{"compound": "Cd3Zn3Se2Te4", "space_group": "Cm", "method": "Stillinger-Weber (force field)", "shear modulus (Hill average) [GPa]": 24.86, "Young's modulus (Hill average) [GPa]": 64.92, "Poisson's ratio (Hill average)": 0.306, "longitudinal speed of sound in a polycrystal [km/s]": 3.934, "transverse speed of sound in a polycrystal [km/s]": 2.081, "elastic Debye temperature [K]": 225.5}
{"compound": "cesium strontium thallium iodide (CsSrTlI6)", "space_group": "P312, #149", "method": "PBEsol", "shear modulus (Hill average) [GPa]": 1.72, "Young's modulus (Hill average) [GPa]": 4.77, "elastic constant C11 [GPa]": 14.20, "elastic constant C12 [GPa]": 10.81, "elastic constant C13 [GPa]": 6.47}
{"compound": "SrGeTa2O8", "space_group": "C2/m, #12", "method": "PBEsol", "shear modulus (Hill average) [GPa]": 30.13, "Young's modulus (Hill average) [GPa]": 75.35, "Poisson's ratio (Hill average)": 0.250, "longitudinal speed of sound in a polycrystal [km/s]": 3.886, "transverse speed of sound in a polycrystal [km/s]": 2.243}
{"compound": "Be4MgSSe4", "space_group": "I-4m2, #119", "method": "PBEsol", "shear modulus (Hill average) [GPa]": 37.88, "Young's modulus (Hill average) [GPa]": 97.15, "elastic constant C11 [GPa]": 141.3, "elastic constant C12 [GPa]": 25.10, "elastic constant C13 [GPa]": 53.25}
{"compound": "sodium silver copper selenide (Na2AgCuSe2)", "space_group": "P-6m2, #187", "method": "PET-OMat-S (machine-learned potential)", "shear modulus (Hill average) [GPa]": 13.95, "Young's modulus (Hill average) [GPa]": 36.66, "elastic constant C11 [GPa]": 90.50, "elastic constant C12 [GPa]": 53.25, "elastic constant C13 [GPa]": 16.05, "elastic constant C33 [GPa]": 25.26}
{"compound": "Sr3Sc2O5Se", "space_group": "P4/mmm", "method": "MACE-MPA-0 (machine-learned potential)", "shear modulus (Hill average) [GPa]": 38.10, "Young's modulus (Hill average) [GPa]": 100.1, "elastic constant C11 [GPa]": 167.8, "elastic constant C12 [GPa]": 91.46, "elastic constant C13 [GPa]": 46.74, "elastic constant C33 [GPa]": 125.1}
{"compound": "scandium vanadate", "space_group": "P2/c, #13", "method": "PET-OMAD-S (machine-learned potential)", "shear modulus (Hill average) [GPa]": 61.50, "Young's modulus (Hill average) [GPa]": 163.6, "energy relative to the I41/a structure [meV/atom]": 18.24, "Poisson's ratio (Hill average)": 0.330, "longitudinal speed of sound in a polycrystal [km/s]": 7.413, "transverse speed of sound in a polycrystal [km/s]": 3.736}
{"compound": "TiSi2C3", "space_group": "P3m1, #156", "method": "PET-OMAD-S (machine-learned potential)", "shear modulus (Hill average) [GPa]": 86.14, "Young's modulus (Hill average) [GPa]": 224.4, "elastic constant C11 [GPa]": 363.5, "elastic constant C12 [GPa]": 106.3, "elastic constant C13 [GPa]": 90.14, "elastic constant C33 [GPa]": 404.1}
{"compound": "ThOHCl", "space_group": "R-3m", "method": "SevenNet-0+D3(BJ) (machine-learned potential)", "shear modulus (Hill average) [GPa]": 21.35, "Young's modulus (Hill average) [GPa]": 55.42, "elastic constant C11 [GPa]": 171.7, "elastic constant C12 [GPa]": 59.29, "elastic constant C13 [GPa]": 8.02, "elastic constant C33 [GPa]": 38.95}
{"compound": "AgBaI5Br", "space_group": "P1, #1", "method": "HSE06", "shear modulus (Hill average) [GPa]": 2.91, "Young's modulus (Hill average) [GPa]": 7.62, "Poisson's ratio (Hill average)": 0.308, "longitudinal speed of sound in a polycrystal [km/s]": 1.599, "transverse speed of sound in a polycrystal [km/s]": 0.842, "elastic Debye temperature [K]": 76.85}
{"compound": "Hf4Nb3 intermetallic", "space_group": "I4/mmm, #139", "method": "PET-OMat-S (machine-learned potential)", "shear modulus (Hill average) [GPa]": 33.24, "Young's modulus (Hill average) [GPa]": 90.96, "elastic constant C11 [GPa]": 151.9, "elastic constant C12 [GPa]": 106.3, "elastic constant C13 [GPa]": 93.20, "elastic constant C33 [GPa]": 148.7}
{"compound": "B3AlAsSb3", "space_group": "R3m, #160", "method": "PET-OMAD-S (machine-learned potential)", "shear modulus (Hill average) [GPa]": 46.60, "Young's modulus (Hill average) [GPa]": 118.2, "elastic constant C11 [GPa]": 136.7, "elastic constant C12 [GPa]": 50.80, "elastic constant C13 [GPa]": 51.37, "elastic constant C33 [GPa]": 194.9}
{"compound": "GaIn5As3PSb2", "space_group": "P1, #1", "method": "MACE-MPA-0+D3(BJ) (machine-learned potential)", "shear modulus (Hill average) [GPa]": 20.85, "Young's modulus (Hill average) [GPa]": 55.60, "highest zone-centre vibration of the computed cell [cm⁻¹]": 316.7, "energy of mixing from In5GaP4Sb2 and In5GaAs4Sb2 in the C222 structure [meV/atom]": -3.459, "Poisson's ratio (Hill average)": 0.333, "Vickers hardness (empirical estimate) [GPa]": 3.148}
{"compound": "WPt5 intermetallic", "space_group": "P-62m, #189", "method": "SevenNet-0 (machine-learned potential)", "shear modulus (Hill average) [GPa]": 56.67, "Young's modulus (Hill average) [GPa]": 158.8, "elastic constant C11 [GPa]": 355.1, "elastic constant C12 [GPa]": 236.3, "elastic constant C13 [GPa]": 211.5, "elastic constant C33 [GPa]": 373.4}
{"compound": "lanthanum iron fluoride (LaFeF6)", "space_group": "Fm-3m, #225", "method": "CAM-B3LYP", "shear modulus (Hill average) [GPa]": 30.24, "Young's modulus (Hill average) [GPa]": 80.77, "elastic constant C11 [GPa]": 202.7, "elastic constant C12 [GPa]": 21.19, "elastic constant C44 [GPa]": 11.31, "largest spin moment on one atom [μB]": 4.290}
{"compound": "Ba2La2TeS3", "space_group": "Cm", "method": "PET-OMAD-S (machine-learned potential)", "shear modulus (Hill average) [GPa]": 25.03, "Young's modulus (Hill average) [GPa]": 65.37, "highest zone-centre vibration of the computed cell [cm⁻¹]": 221.5, "energy of mixing from BaLaTe2 and BaLaS2 in the R-3m structure [meV/atom]": 23.36, "Poisson's ratio (Hill average)": 0.306, "longitudinal speed of sound in a polycrystal [km/s]": 4.055}
{"compound": "La3InS6", "space_group": "R3", "method": "SevenNet-0 (machine-learned potential)", "shear modulus (Hill average) [GPa]": 15.00, "Young's modulus (Hill average) [GPa]": 41.47, "elastic constant C11 [GPa]": 90.76, "elastic constant C12 [GPa]": 60.42, "elastic constant C13 [GPa]": 46.21, "elastic constant C33 [GPa]": 61.72}
{"compound": "lithium thorium tin selenide (Li2ThSnSe4)", "space_group": "P2/m, #10", "method": "PBEsol", "shear modulus (Hill average) [GPa]": 20.67, "Young's modulus (Hill average) [GPa]": 52.94, "Poisson's ratio (Hill average)": 0.280, "longitudinal speed of sound in a polycrystal [km/s]": 3.390, "transverse speed of sound in a polycrystal [km/s]": 1.873}
{"compound": "indium arsenate", "space_group": "Cmmm, #65", "method": "PBEsol", "shear modulus (Hill average) [GPa]": 75.30, "Young's modulus (Hill average) [GPa]": 198.7, "Poisson's ratio (Hill average)": 0.319, "longitudinal speed of sound in a polycrystal [km/s]": 6.707, "transverse speed of sound in a polycrystal [km/s]": 3.457, "elastic Debye temperature [K]": 516.0}
{"compound": "CsCl-type AgY", "measured": "C11 102.4 GPa (300 K, experiment quoted from Morris et al. 2004), C12 54 GPa (300 K, experiment quoted from Morris et al. 2004), C44 37.2 GPa (300 K, experiment quoted from Morris et al. 2004)", "method": "PET-OMAD-S (machine-learned potential)", "shear modulus (Hill average) [GPa]": 27.65, "Young's modulus (Hill average) [GPa]": 73.01, "elastic constant C11 [GPa]": 92.88, "elastic constant C12 [GPa]": 55.19, "elastic constant C44 [GPa]": 35.74, "Poisson's ratio (Hill average)": 0.320}
{"compound": "Ru2La2GeSi", "space_group": "P4mm, #99", "method": "PET-MAD-S 1.6 (machine-learned potential)", "shear modulus (Hill average) [GPa]": 35.50, "Young's modulus (Hill average) [GPa]": 88.40, "elastic constant C11 [GPa]": 139.8, "elastic constant C12 [GPa]": 61.54, "elastic constant C13 [GPa]": 27.12, "elastic constant C33 [GPa]": 64.00}
{"compound": "Al2NiIr2FeTi2", "space_group": "P-4m2, #115", "method": "MACE-MPA-0 (machine-learned potential)", "shear modulus (Hill average) [GPa]": 70.39, "Young's modulus (Hill average) [GPa]": 189.1, "elastic constant C11 [GPa]": 326.1, "elastic constant C12 [GPa]": 104.7, "elastic constant C13 [GPa]": 178.4, "elastic constant C33 [GPa]": 235.5}
{"compound": "Ba2ZrHfO6", "space_group": "P4/mmm", "method": "PBEsol", "shear modulus (Hill average) [GPa]": 103.4, "Young's modulus (Hill average) [GPa]": 257.6, "elastic constant C11 [GPa]": 339.0, "elastic constant C12 [GPa]": 83.59, "elastic constant C13 [GPa]": 83.57}
{"compound": "Sr2Zn3 intermetallic", "space_group": "P-3m1, #164", "method": "PET-OMat-S (machine-learned potential)", "shear modulus (Hill average) [GPa]": 8.08, "Young's modulus (Hill average) [GPa]": 21.85, "elastic constant C11 [GPa]": 47.43, "elastic constant C12 [GPa]": 25.41, "elastic constant C13 [GPa]": 13.91, "elastic constant C33 [GPa]": 30.76}
{"compound": "BaRhAg2 intermetallic", "space_group": "R-3m, #166", "method": "MACE-MPA-0 (machine-learned potential)", "shear modulus (Hill average) [GPa]": 14.63, "Young's modulus (Hill average) [GPa]": 39.88, "elastic constant C11 [GPa]": 115.9, "elastic constant C12 [GPa]": 46.20, "elastic constant C13 [GPa]": 17.41, "elastic constant C33 [GPa]": 68.52}
{"compound": "Zn2MgSTeSe", "space_group": "C2, #5", "method": "PET-MAD-S 1.6 (machine-learned potential)", "shear modulus (Hill average) [GPa]": 24.89, "Young's modulus (Hill average) [GPa]": 64.73, "highest zone-centre vibration of the computed cell [cm⁻¹]": 335.9, "energy of mixing from MgZn2SSe2 and MgZn2STe2 in the Imm2 structure [meV/atom]": 8.053, "Poisson's ratio (Hill average)": 0.301, "longitudinal speed of sound in a polycrystal [km/s]": 4.442}
{"compound": "KNaMg2Bi2 intermetallic", "space_group": "P4mm, #99", "method": "PET-MAD-S 1.6 (machine-learned potential)", "shear modulus (Hill average) [GPa]": 13.41, "Young's modulus (Hill average) [GPa]": 33.59, "elastic constant C11 [GPa]": 55.41, "elastic constant C12 [GPa]": 4.03, "elastic constant C13 [GPa]": 13.78, "elastic constant C33 [GPa]": 32.06}
{"compound": "WTaRh6", "space_group": "P-6m2", "method": "MACE-MPA-0 (machine-learned potential)", "shear modulus (Hill average) [GPa]": 136.8, "Young's modulus (Hill average) [GPa]": 357.6, "elastic constant C11 [GPa]": 535.9, "elastic constant C12 [GPa]": 204.7, "elastic constant C13 [GPa]": 200.8, "elastic constant C33 [GPa]": 500.8}
{"compound": "scandium cobalt carbide (ScCoC2)", "space_group": "Amm2, #38", "method": "SevenNet-l3i5 (machine-learned potential)", "shear modulus (Hill average) [GPa]": 64.84, "Young's modulus (Hill average) [GPa]": 170.2, "Poisson's ratio (Hill average)": 0.313, "longitudinal speed of sound in a polycrystal [km/s]": 6.903, "transverse speed of sound in a polycrystal [km/s]": 3.604, "elastic Debye temperature [K]": 545.9}
{"compound": "barium strontium gallium silicide (BaSr3Ga4Si4)", "space_group": "P-6m2, #187", "method": "PET-OMAD-S (machine-learned potential)", "shear modulus (Hill average) [GPa]": 39.55, "Young's modulus (Hill average) [GPa]": 93.87, "elastic constant C11 [GPa]": 120.0, "elastic constant C12 [GPa]": 32.39, "elastic constant C13 [GPa]": 21.51, "elastic constant C33 [GPa]": 73.79}
{"compound": "InIBr2", "space_group": "Cm, #8", "method": "MACE-MPA-0+D3(BJ) (machine-learned potential)", "shear modulus (Hill average) [GPa]": 5.83, "Young's modulus (Hill average) [GPa]": 14.67, "highest zone-centre vibration of the computed cell [cm⁻¹]": 184.6, "Poisson's ratio (Hill average)": 0.258}
{"compound": "Sc3InN4", "space_group": "Pmmm", "method": "r²SCAN", "shear modulus (Hill average) [GPa]": 140.7, "Young's modulus (Hill average) [GPa]": 343.6, "Poisson's ratio (Hill average)": 0.221, "longitudinal speed of sound in a polycrystal [km/s]": 8.539, "transverse speed of sound in a polycrystal [km/s]": 5.113}